## Zr2CuAu3 (P4mm)
a learned potential, on a structure that the potential relaxed and DFT didn't results
volume by a learned potential, on a structure that it relaxed and DFT didn't: 17.45 Å³ per atom
formation energy by a learned potential, on a structure that it relaxed and DFT didn't: -0.487 eV per atom
energy above rivals by a learned potential, on a structure that it relaxed and DFT didn't: 46 meV per atom

## Ca5AsS4 (No. 87)
r2SCAN+rVV10 results
largest atomic moment: 0.43 μB
magnetisation: 0.05 T
size of the spin polarisation at Fermi level: 89 %
lead of parallel spins over the best other order: 9 meV per magnetic atom

## CsGaP2 (P21), temperature: 900, carriers: holes, doping: 19
DFT (r2SCAN) results
ratio of the best axis's peak power factor with holes at 900 K by AMSET to the worst axis's at that doping: 7.5
peak figure of merit with holes at 900 K for an assumed lattice: 0.82
holes' deformation potential: 1.7 eV
electronic permittivity, as AMSET was given it: 6.6
static permittivity, as AMSET was given it: 9.4
polar phonon's effective energy: 18 meV

## Ca4Nd2Pb2CO (No. 123)
revTPSS results
volume: 24.5 Å³ per atom

## Ni3Ga2Ge (P-6m2)
DFT (r2SCAN) results
formation energy: -0.37 eV per atom

## (311) MnSc2S4 surface (No. 227)
DFT (r2SCAN) results
surface energy: 0.79 J/m²

## HfZrAlSi (No. 38)
DFT-PBEsol results
magnetic moment: 0.00 μB per atom

## Zr2MoC3 (P63/mmc)
DFT (r2SCAN) results
density: 7.28 g/cm³
energy above competing phases: 1 meV/atom
cohesive energy: 7.36 eV/atom
states at Fermi level: 0.02 per eV per atom

## (211) CaNiGa3 surface (No. 221), no spin
DFT (r2SCAN) results
remark: perhaps lowered by a distortion
surface energy: 0.78 J/m²

## WNiB (No. 62)
Meep, on r2SCAN results
wire-grid extinction ratio at 365 nm: 37.6 dB
wire-grid transmittance at 365 nm: 64 %

## Fe3CoNi4 (No. 139)
DFT (r2SCAN) results
formation energy: -0.11 eV per atom

## (001) Li3Ni7TiO11 surface (No. 8)
DFT (r2SCAN) results
surface energy: 1.08 J/m²

## (111) LiPd3H4 surface (No. 66)
DFT (r2SCAN) results
surface energy: 0.95 J/m²

## HgZn2Al2 (No. 71)
r2SCAN+rVV10 results
volume: 16.6 Å³ per atom

## Al2Ti2GeO9 (No. 15)
DFT (r2SCAN) results
magnetic moment: 0.00 μB per atom

## Ti3CN2 (No. 12)
DFT (r2SCAN) results
density: 5.25 g/cm³
energy above competing phases: -1 meV/atom
cohesive energy: 6.86 eV/atom
states at Fermi level: 0.33 per eV per atom

## Sn3GeTe4 (No. 160), temperature: 300
DFT (r2SCAN) results
lattice thermal conductivity in its best direction at 300 K by the Boltzmann equation in r2SCAN: 1.16 W/(m K)
mean lattice thermal conductivity with one isotope of each element at 300 K by the Boltzmann equation in r2SCAN: 1.03 W/(m K)
share of the heat-carrying phonons' scattering that is by four-phonon collisions at 300 K by the Boltzmann equation in r2SCAN: 17.6 %
free path beyond which half of the heat is carried at 300 K by the Boltzmann equation in r2SCAN: 4.7 nm
lattice thermal conductivity along a at 300 K by the Boltzmann equation in r2SCAN: 1.16 W/(m K)
lattice thermal conductivity along b at 300 K by the Boltzmann equation in r2SCAN: 1.16 W/(m K)

## Sc3AlB (No. 221), spin-orbit: if heavy
linear response in r2SCAN results
electron-phonon coupling λ: 0.76

## CuAuAl4 (P4/mmm)
DFT (r2SCAN) results
phonon-limited resistivity at 300 K: 6.6 μΩ cm

## Y2Mo2O7 (I41/a)
a symmetry test for polarity (on r2SCAN+U's structure) results
ideal switching field: 0 MV/cm

## NbTe3Br (C2/c), temperature: 300
r2SCAN+rVV10 results
lattice thermal conductivity in its best direction at 300 K by the Boltzmann equation in r2SCAN: 5.19 W/(m K)
mean lattice thermal conductivity with one isotope of each element at 300 K by the Boltzmann equation in r2SCAN: 2.16 W/(m K)
share of the heat-carrying phonons' scattering that is by four-phonon collisions at 300 K by the Boltzmann equation in r2SCAN: 8.0 %
free path beyond which half of the heat is carried at 300 K by the Boltzmann equation in r2SCAN: 33.3 nm
lattice thermal conductivity along a at 300 K by the Boltzmann equation in r2SCAN: 1.58 W/(m K)
lattice thermal conductivity along b at 300 K by the Boltzmann equation in r2SCAN: 0.44 W/(m K)

## K2HfO3 (No. 63)
r2SCAN0 results
formation energy: -2.72 eV per atom

## rhombohedral LaCoO3
hybrid DFT (HSE06) results
formation energy: -2.44 eV per atom
experimental value: formation enthalpy -1232 kJ/mol (powder, 298.15 K, acid solution calorimetry)

## TiNb3O8 (No. 115)
DFT (r2SCAN) results
calculated band gap: 0.00 eV